Calculated properties

Crystal, Space group, Functional, Remark, Result, lab value
BaCa2WN4, Pmn21, DFT-r2SCAN, -, dE_g/dP 46.5 meV/GPa; calculated band gap volume deformation potential -3.59 eV; incompressibility K 77.1 GPa, -
wurtzite LiBr, P63mc, DFT-r2SCAN, -, dE_g/dP 139 meV/GPa; calculated band gap volume deformation potential -2.93 eV; calculated hydrostatic deformation potential of the lowest direct gap (dE/d ln V) -2.93 eV; incompressibility K 21.0 GPa, LiBr (Fm-3m): bulk modulus 23.8 GPa
Ba3SrSi2, Pmc21, DFT-r2SCAN, -, dE_g/dP -38.3 meV/GPa; calculated band gap volume deformation potential 0.90 eV; calculated hydrostatic deformation potential of the lowest direct gap (dE/d ln V) 0.90 eV; incompressibility K 23.6 GPa, -
AuBS2, C2/c, r²SCAN+rVV10, -, dE_g/dP -134 meV/GPa; calculated band gap volume deformation potential 2.40 eV; calculated hydrostatic deformation potential of the lowest direct gap (dE/d ln V) 3.09 eV; incompressibility K 17.9 GPa, -
C4H4Li2O6 (dilithium tartrate), C2221, r²SCAN+rVV10, -, dE_g/dP -70.1 meV/GPa; calculated band gap volume deformation potential 2.08 eV; calculated hydrostatic deformation potential of the lowest direct gap (dE/d ln V) 2.51 eV; incompressibility K 29.6 GPa, -
SrP2TeO8, P21/c, DFT-r2SCAN, -, dE_g/dP 2.9 meV/GPa; calculated band gap volume deformation potential -0.19 eV; calculated hydrostatic deformation potential of the lowest direct gap (dE/d ln V) -0.19 eV; incompressibility K 64.0 GPa, -
MgGaAlTe4, I-4, r²SCAN+rVV10, -, dE_g/dP -65.4 meV/GPa; calculated band gap volume deformation potential 2.06 eV; calculated hydrostatic deformation potential of the lowest direct gap (dE/d ln V) 0.83 eV; incompressibility K 31.5 GPa, -
MgV5O12, P1, r²SCAN+U, -, dE_g/dP -15.8 meV/GPa; calculated band gap volume deformation potential 1.97 eV; logarithmic volume derivative of the magnetic moment 0.23; incompressibility K 124 GPa, -
BaAu2(SO4)4, C2/m, DFT-r2SCAN, -, dE_g/dP 5.9 meV/GPa; calculated band gap volume deformation potential -0.06 eV; calculated hydrostatic deformation potential of the lowest direct gap (dE/d ln V) 0.07 eV; incompressibility K 10.7 GPa, -
Ca8As5I, I-4, r²SCAN+rVV10, -, dE_g/dP -25.2 meV/GPa; calculated band gap volume deformation potential 1.15 eV; calculated hydrostatic deformation potential of the lowest direct gap (dE/d ln V) 1.61 eV; incompressibility K 45.5 GPa, -
SrGd2Co2O7, P21, r²SCAN+U, -, dE_g/dP 2.4 meV/GPa; calculated band gap volume deformation potential -0.37 eV; calculated hydrostatic deformation potential of the lowest direct gap (dE/d ln V) -0.33 eV; logarithmic volume derivative of the magnetic moment 0.13; incompressibility K 155 GPa, -
TbAsO4, I41/amd, DFT-r2SCAN, 4f levels left out, dE_g/dP 41.5 meV/GPa; calculated band gap volume deformation potential -5.85 eV; calculated hydrostatic deformation potential of the lowest direct gap (dE/d ln V) -5.85 eV; incompressibility K 141 GPa, -
CsKVS3, C2/m, r²SCAN+rVV10, -, dE_g/dP -41.9 meV/GPa; calculated band gap volume deformation potential 0.91 eV; calculated hydrostatic deformation potential of the lowest direct gap (dE/d ln V) 0.35 eV; incompressibility K 21.8 GPa, -
Sc2Te5O13, P-1, r²SCAN+rVV10, -, dE_g/dP -48.1 meV/GPa; calculated band gap volume deformation potential 2.55 eV; calculated hydrostatic deformation potential of the lowest direct gap (dE/d ln V) 2.45 eV; incompressibility K 53.0 GPa, -
YGe2NbO8, I-4m2, DFT-r2SCAN, -, dE_g/dP 26.9 meV/GPa; calculated band gap volume deformation potential -5.25 eV; calculated hydrostatic deformation potential of the lowest direct gap (dE/d ln V) -5.92 eV; incompressibility K 195 GPa, -
BiIn3Se6, P21/m, r²SCAN+rVV10, -, dE_g/dP -71.8 meV/GPa; calculated band gap volume deformation potential 2.01 eV; calculated hydrostatic deformation potential of the lowest direct gap (dE/d ln V) 1.22 eV; incompressibility K 28.0 GPa, -
NiSe3O9, Cc, r²SCAN+U, -, dE_g/dP -13.3 meV/GPa; calculated band gap volume deformation potential 0.48 eV; logarithmic volume derivative of the magnetic moment -0.03; incompressibility K 36.3 GPa, -
SrCaTe2, P63/mmc, r²SCAN+rVV10, -, dE_g/dP -58.3 meV/GPa; calculated band gap volume deformation potential 2.23 eV; calculated hydrostatic deformation potential of the lowest direct gap (dE/d ln V) 1.01 eV; incompressibility K 38.1 GPa, -
CaMoSiO5, C2/c, r²SCAN+U, -, dE_g/dP -14.0 meV/GPa; calculated band gap volume deformation potential 1.72 eV; calculated hydrostatic deformation potential of the lowest direct gap (dE/d ln V) 0.23 eV; logarithmic volume derivative of the magnetic moment 0.09; incompressibility K 122 GPa, -
SrSi7P10, P1, DFT-r2SCAN, -, dE_g/dP -56.3 meV/GPa; calculated band gap volume deformation potential 3.27 eV; calculated hydrostatic deformation potential of the lowest direct gap (dE/d ln V) 3.49 eV; incompressibility K 58.1 GPa, -
CrAsSe3, Pnma, r²SCAN+rVV10, -, dE_g/dP 42.0 meV/GPa; calculated band gap volume deformation potential -1.28 eV; calculated hydrostatic deformation potential of the lowest direct gap (dE/d ln V) -1.28 eV; logarithmic volume derivative of the magnetic moment 0.18; incompressibility K 30.5 GPa, -
SmVO4, I41/a, DFT-r2SCAN, 4f levels left out, dE_g/dP 4.2 meV/GPa; calculated band gap volume deformation potential -0.64 eV; calculated hydrostatic deformation potential of the lowest direct gap (dE/d ln V) -0.94 eV; incompressibility K 152 GPa, "bulk modulus 133 GPa (powder, high-pressure XRD in methanol-ethanol-water)"
Ba3TeS2, P-3m1, r²SCAN+rVV10, -, dE_g/dP -52.0 meV/GPa; calculated band gap volume deformation potential 2.13 eV; calculated hydrostatic deformation potential of the lowest direct gap (dE/d ln V) 2.09 eV; incompressibility K 41.0 GPa, -
BaB2C2, I4/mcm, DFT-r2SCAN, -, dE_g/dP -14.8 meV/GPa; calculated band gap volume deformation potential 1.70 eV; calculated hydrostatic deformation potential of the lowest direct gap (dE/d ln V) 0.17 eV; incompressibility K 115 GPa, -